Simulation summary

Task: estimate the rigid-ion Morse (force field) result for Zn2SiO4 (I-42d).
Answer: volume 11 Å³/atom
Experimentally, Zn2SiO4 (R-3) has a volume of 12.42 Å³/atom (diffraction).

Task: estimate the r²SCAN result for wurtzite SnC (P63mc).
Answer: energy relative to the R3m structure -1.72 meV/atom

Task: estimate the PBEsol result for PtAgF6 (R-3) (at 12 GPa).
Answer: density of states within about 0.2 eV of the Fermi level 0.848 states/eV per atom

Task: estimate the HISS result for FeIr₃ (Pm3̄m) (on the lattice of UIr3).
Answer: net magnetic moment 1.3 μB/atom

Q: What does SevenNet-l3i5 (machine-learned potential) give for ZrTaNi₂Ge₄ (P4mm)?
A: The elastic constant C44 is 68.81 GPa, the Poisson's ratio (Hill average) is 0.324, the longitudinal speed of sound in a polycrystal is 4.937 km/s, the transverse speed of sound in a polycrystal is 2.521 km/s and the elastic Debye temperature is 337.8 K.

Q: What does GFN1-xTB (tight binding) give for ordered Sn₀.₁Ge₀.₃Si₀.₆ (Imm2) (remark: doubtful: the gap is so narrow that the bands may be crossed or inverted)?
A: The calculated band gap is 0.1 eV.

Q: What does SCAN+rVV10 give for AgGaSeSO₈ (C2/m) (C2/m order with 100% unlike pairs)?
A: The mean electron effective mass is 0.51 m_e.

Q: What does r²SCAN give for PdZrF₆ (R3̄) (at 4.5 GPa)?
A: The reflectance at 589 nm is 4.003 %, the refractive index at 589 nm is 1.500, the extinction coefficient at 589 nm is 0.011, the refractive index at 193 nm is 1.339 and the extinction coefficient at 193 nm is 0.227.

Task: estimate the PET-OMAD-S (machine-learned potential) result for Sc₂O₃ (C2/m) (+1.2% shear strain between [001] and [010]).
Answer: energy relative to the unstrained cell 0.361 meV/atom and shear stress 0.814 GPa

Q: What does PBEsol give for AgPS (Pnma) (at 0.5 GPa)?
A: The density of states within about 0.4 eV of the Fermi level is 0.069 states/eV per atom.

Task: estimate the PBEsol result for ZrRhPdAg (Pmmm).
Answer: lowest optical phonon at the zone centre (negative if imaginary) 131.2 cm⁻¹

Q: What does SevenNet-l3i5 (machine-learned potential) give for PdNiSb4 (P4/mmm)?
A: The lowest optical phonon at the zone centre (negative if imaginary) is -63.84 cm⁻¹.

Q: What does vdW-DF2 give for ScRu2Co (P4/mmm)?
A: The formation energy is -0.2 eV/atom.

Task: estimate the MN15-L result for Cr2B (I4/mcm) (+2% uniaxial strain along [001]).
Answer: density of states within about 0.2 eV of the Fermi level 0.711 states/eV per atom

Task: estimate the r²SCAN result for Ruddlesden-Popper Ba₂SnO₄ (I4/mmm) (+2% uniaxial strain along [110]) (remark: doubtful).
Answer: hole mass (harmonic mean over directions) 1.933 m_e

Q: What does MACE-MPA-0 (machine-learned potential) give for ordered MnP₀.₂₅As₀.₇₅ (Pm) (+3.6% uniaxial strain along [001])?
A: The energy relative to the unstrained cell is 10.18 meV/atom and the uniaxial stress, positive in tension is 6.320 GPa.

Task: estimate the HSE12s result for Ti₅Ta (P6̄2m) (+2.4% uniaxial strain along [0001], other dimensions held).
Answer: density of states within about 0.2 eV of the Fermi level 1.069 states/eV per atom, energy relative to the unstrained cell 8.604 meV/atom and uniaxial stress, positive in tension 6.432 GPa

Q: What does PET-OMat-S (machine-learned potential) give for Re₃Ge (I4/mmm) (remark: doubtful: the cell is unstable against strain in DFT)?
A: The elastic constant C11 is 271.8 GPa, the elastic constant C12 is 332.4 GPa, the elastic constant C13 is 263.2 GPa, the elastic constant C33 is 303.4 GPa and the elastic constant C44 is 22.10 GPa.

Q: What does r²SCAN give for CdHfO₃ (R3̄) (on the lattice of ZnHfO3)?
A: The mean distance to the nearest neighbour is 2.005 Å and the mean distance from the Cd site to its 6 nearest neighbours is 2.231 Å.

Q: What does PBEsol give for Sc2Ni6B (Fm-3m) (+0.8% uniaxial strain along [110])?
A: The density of states within about 0.2 eV of the Fermi level is 0.671 states/eV per atom, the energy relative to the unstrained cell is -0.382 meV/atom and the uniaxial stress, positive in tension is -0.425 GPa.

Task: estimate the PBEsol result for V3CP (Cmcm) (+0.5% biaxial strain in the (001) plane).
Answer: volume 11 Å³/atom

Q: What does r²SCAN give for ZrHf2SiC4 (R3m)?
A: The volume is 12 Å³/atom.

Task: estimate the PBEsol result for Li₂PbMnCl₆ (P1̄) (spins up-up-down).
Answer: largest spin moment on one atom 4.277 μB and energy relative to the parallel start -3.800 meV per Mn atom

Task: estimate the rVV10 result for C20H17N3O3 (P1) (at 4 GPa) (remark: doubtful: the cell isn't fully relaxed).
Answer: hole mass (harmonic mean over directions) 3.660 m_e